First-principles data

MnNi2Co [I4/mmm]; SevenNet-l3i5 (machine-learned potential) (remark: without LO-TO splitting); ω$_{max}$(Γ) 292 cm^-1
CuTiF$_{6}$ [I4/m, no. 87]; SevenNet-l3i5 (machine-learned potential) (remark: without LO-TO splitting); ω$_{max}$(Γ) 641 cm^-1
W$_{2}$MoS$_{4}$Te$_{2}$ [Cm, no. 8]; PET-MAD-S 1.6+D3(BJ) (machine-learned potential) (remark: without LO-TO splitting); ω$_{max}$(Γ) 407 cm^-1
CsTlRuF$_{6}$ [F$\bar{4}$3m, no. 216]; SevenNet-l3i5 (machine-learned potential) (remark: without LO-TO splitting); ω$_{max}$(Γ) 533 cm^-1
Fe$_{4}$CoAl$_{2}$ [R$\bar{3}$m, no. 166]; EAM (force field) (remark: without LO-TO splitting); ω$_{max}$(Γ) 317 cm^-1
NbCu$_{2}$ [I4/mmm, no. 139]; SG4 (remark: without LO-TO splitting); ω$_{max}$(Γ) 229 cm^-1
SrFe$_{2}$Ga$_{5}$ [Immm, no. 71]; PET-OMat-S (machine-learned potential) (remark: without LO-TO splitting); ω$_{max}$(Γ) 316 cm^-1
LaRhAl$_{4}$Si$_{2}$ [P4/mmm, no. 123]; PBEsol (remark: without LO-TO splitting); ω$_{max}$(Γ) 462 cm^-1
Zr$_{3}$In$_{2}$Ga [P4/mmm, no. 123]; PET-OMat-S (machine-learned potential) (remark: without LO-TO splitting); ω$_{max}$(Γ) 207 cm^-1
ZrTa4 [Fmmm]; EAM (force field) (remark: without LO-TO splitting); ω$_{max}$(Γ) 186 cm^-1
NbW2CrN2 [P4mm]; MACE-MPA-0 (machine-learned potential) (remark: without LO-TO splitting); ω$_{max}$(Γ) 547 cm^-1
HfPd$_{2}$In [P4/mmm, no. 123], under uniaxial strain of -1.5% in the [100] direction; r2SCAN (remark: without LO-TO splitting); ω$_{max}$(Γ) 163 cm^-1
Li$_{2}$PbSi [F$\bar{4}$3m, no. 216]; PBEsol (remark: without LO-TO splitting); ω$_{max}$(Γ) 269 cm^-1
B$_{4}$N$_{2}$PAs [P3m1, no. 156]; MACE-MPA-0 (machine-learned potential) (remark: without LO-TO splitting); ω$_{max}$(Γ) 849 cm^-1
MnRh2Sb [I4/mmm]; r2SCAN (remark: without LO-TO splitting); ω$_{max}$(Γ) 213 cm^-1
ZrSiS [P4/nmm, no. 129]; PET-OMat-S+D3(BJ) (machine-learned potential) (remark: without LO-TO splitting); ω$_{max}$(Γ) 352 cm^-1 [measured: highest zone-centre phonon = 347 cm⁻¹ (tetragonal PbFCl-type, single crystal, 300 K, Raman spectroscopy)]
AgSnBi$_{2}$Te$_{4}$ [P2/m, no. 10]; PET-MAD-S 1.6 (machine-learned potential) (remark: without LO-TO splitting); ω$_{max}$(Γ) 109 cm^-1
ZrV$_{2}$N [P4/nmm, no. 129]; HSE06 (remark: without LO-TO splitting); ω$_{max}$(Γ) 533 cm^-1
Ta$_{2}$NbSiC$_{4}$ [P3m1, no. 156]; PET-OMat-S (machine-learned potential) (remark: without LO-TO splitting); ω$_{max}$(Γ) 702 cm^-1
WPd2Au [R-3m]; PET-MAD-S 1.6 (machine-learned potential) (remark: without LO-TO splitting); ω$_{max}$(Γ) 205 cm^-1
ZnSiO$_{3}$ [R32, no. 155], ε$_{biax}$ = -0.5% in the (0001) plane; PBEsol (remark: without LO-TO splitting); ω$_{max}$(Γ) 803 cm^-1
PdTe [Fm$\bar{3}$m, no. 225]; PET-OMat-S (machine-learned potential) (remark: without LO-TO splitting); ω$_{max}$(Γ) 129 cm^-1
CuAl2PSe2 [I-4m2]; PET-MAD-S 1.6+D3(BJ) (machine-learned potential) (remark: without LO-TO splitting); ω$_{max}$(Γ) 442 cm^-1
SrAg3Ga2 [P6/mmm]; PBEsol (remark: without LO-TO splitting); ω$_{max}$(Γ) 191 cm^-1